Computed values

formula, symmetry, theory, remark, bulk over shear modulus, longitudinal sound speed [km/s], transverse sound speed [km/s], mean sound speed [km/s], Debye temperature [K], minimum lattice thermal conductivity [W/(m K)], experiment
half-Heusler ErNiSb, F-43m, r2SCAN meta-GGA, -, 1.56, 4.52, 2.66, 2.95, 320, 0.73, "mean speed of sound = 2.75 km/s (half-Heusler (MgAgAs type), ceramic, 300 K, pulse-echo ultrasound)"
Y3Ag4Zn2, Amm2, r2SCAN meta-GGA, "metallic, and in good metals electrons carry most of the heat", 3.68, 3.87, 1.73, 1.95, 210, 0.53, -
Ta5Cu, C2/m, r2SCAN meta-GGA, "metallic, and in good metals electrons carry most of the heat", 3.12, 4.25, 2.01, 2.26, 261, 0.69, -
ScPt2Cu, P4/mmm, r2SCAN meta-GGA, "metallic, and in good metals electrons carry most of the heat", 2.39, 4.59, 2.38, 2.66, 321, 0.85, -
AgTaS3, Cmcm, r2SCAN meta-GGA, -, 2.40, 4.59, 2.38, 2.66, 299, 0.74, -
CaCuAl3, I4mm, r2SCAN meta-GGA, "metallic, and in good metals electrons carry most of the heat", 1.73, 6.34, 3.62, 4.03, 450, 1.1, -
C14 ScFe2, -, r2SCAN meta-GGA, "metallic, and in good metals electrons carry most of the heat", 2.06, 5.58, 3.03, 3.38, 412, 1.1, -
Sr6BiSb2As, P2_1/c, r²SCAN+rVV10, -, 2.52, 3.18, 1.62, 1.82, 159, 0.31, -
Na2PdP2O7, C2/c, r2SCAN meta-GGA, -, 1.82, 4.88, 2.75, 3.06, 388, 1.0, -
Al(SO4)F, C2/c, r2SCAN meta-GGA, -, 1.75, 7.24, 4.12, 4.58, 614, 1.7, -
ZrSe, Pnma, r2SCAN meta-GGA, "metallic, and in good metals electrons carry most of the heat", 1.80, 5.33, 3.01, 3.35, 364, 0.84, -
Hf3Au2, I4/mmm, r2SCAN meta-GGA, "metallic, and in good metals electrons carry most of the heat", 2.35, 3.67, 1.91, 2.14, 235, 0.57, -
GeB2O3F2, P31m, r²SCAN+rVV10, -, 1.27, 6.32, 3.92, 4.32, 605, 1.7, -
Y3Pd2PtSn3, P-62m, r2SCAN meta-GGA, "metallic, and in good metals electrons carry most of the heat", 2.03, 4.51, 2.46, 2.74, 293, 0.67, -
CuV2O6, C2/c, r2SCAN meta-GGA, -, 2.15, 5.44, 2.91, 3.25, 412, 1.1, -
InSn2Sb, I-42d, r²SCAN+rVV10, "metallic, and in good metals electrons carry most of the heat", 2.01, 3.54, 1.94, 2.16, 196, 0.38, -